Calculated properties

Q: What does DFT (LDA) give for monoclinic LiMg$_{2}$Sn (Cm, monoclinic) (under +4.5% shear between [100] and [010])?
A: The mean distance to the nearest neighbour is 2.919 Å, the shortest distance from Mg to its first shell of neighbours is 2.972 Å and the longest distance from Mg to its first shell of neighbours is 3.330 Å.

Task: estimate the DFT (LDA) result for rhombohedral germanium monosulfide (GeS) (R3m, rhombohedral) (+1.5% (0001) biaxial strain).
Answer: lattice constant a 3.793 Å, lattice constant c 9.212 Å, density 4.544 g/cm³, mean distance to the nearest neighbour 2.571 Å, shortest distance from S to its first shell of neighbours 2.571 Å and longest distance from S to its first shell of neighbours 2.787 Å
In the lab, unstrained GeS (amorphous) shows a density of 3.31 g/cm³ (freshly precipitated powder).

Q: What does DFT-PBE give for Fe3Co3Ga2C (P4mm) (-0.5% biaxial strain in the (001) plane)?
A: The magnetic moment is 0.80 μB per atom.

Task: estimate the WC result for tetragonal ordered GaP$_{0.8}$As$_{0.2}$ (I$\bar{4}$, tetragonal).
Answer: hole mass (harmonic mean over directions) 0.185 m_e

Task: estimate the revTPSS result for rhombohedral WMo$_{6}$ (R$\bar{3}$, rhombohedral) (-3% (0001) biaxial strain).
Answer: density of states within about 0.2 eV of the Fermi level 0.582 states/eV per atom

Task: estimate the PBE+D3(BJ) result for W2S3Te (P-3m1) (P3m1 order with 5% unlike pairs).
Answer: energy relative to the P3m1 order with 20% unlike pairs 4.690 meV/atom

Task: estimate the DFT-PBE result for rhombohedral ordered Si$_{0.5}$Ge$_{0.25}$Sn$_{0.25}$ (R3m, rhombohedral) (uniaxial strain ε = -0.5% along [11$\bar{2}$0]).
Answer: volume 24.7 Å³ per atom

Task: estimate the PET-MAD-S 1.6 (machine-learned potential) result for trigonal In$_{2}$GaSb$_{3}$ (P3m1, trigonal).
Answer: lowest optical phonon at the zone centre (negative if imaginary) 35.61 cm⁻¹

Task: estimate the DFT-PBEsol result for calcite lutetium borate (R$\bar{3}$c, rhombohedral).
Answer: volume 11.2 Å³ per atom
Experimentally, LuBO3 (R-3c) has a volume of 11.31 Å³/atom (diffraction).

Task: estimate the DFT-PBEsol result for trigonal SrAlGeH (P3m1, trigonal).
Answer: formation energy -0.55 eV per atom

Q: What does DFT-PBEsol give for magnesium scandium sulfide thiospinel (initialized in the I41/amd phase)?
A: The formation energy is -1.84 eV per atom.

Q: What does WC give for trigonal Ta$_{2}$TiCo$_{9}$ (P$\bar{3}$m1, trigonal) (uniaxial strain ε = +2.4% along [0001])?
A: The density of states within about 0.4 eV of the Fermi level is 1.230 states/eV per atom.

Task: estimate the DFT (LDA) result for cubic barium zirconate (Pm$\bar{3}$m, cubic) (initialized in the P4mm phase).
Answer: computed band gap 3.18 eV
Experimentally, it has a band gap of 4.93 eV (powder, diffuse reflectance).

Task: estimate the PW91 result for orthorhombic tantalum pentoxide (Ta$_{2}$O$_{5}$) (Cmmm, orthorhombic) (uniaxial strain ε = +0.8% along [010]).
Answer: computed smallest direct gap 2.757 eV
As measured, unstrained Ta2O5 (Amm2) has a band gap of 4.0 eV (powder, diffuse reflectance).

Task: estimate the GW (G₀W₀@PBEsol) result for GeSiN2O (Cm) (-2.25% biaxial strain in the (100) plane).
Answer: computed band gap 6.01 eV

Task: estimate the PET-OMat-S+D3(BJ) (machine-learned potential) result for rhombohedral Sr$_{2}$CaGa$_{3}$Sn$_{3}$H$_{3}$ (R3, rhombohedral).
Answer: volume 20.8 Å³ per atom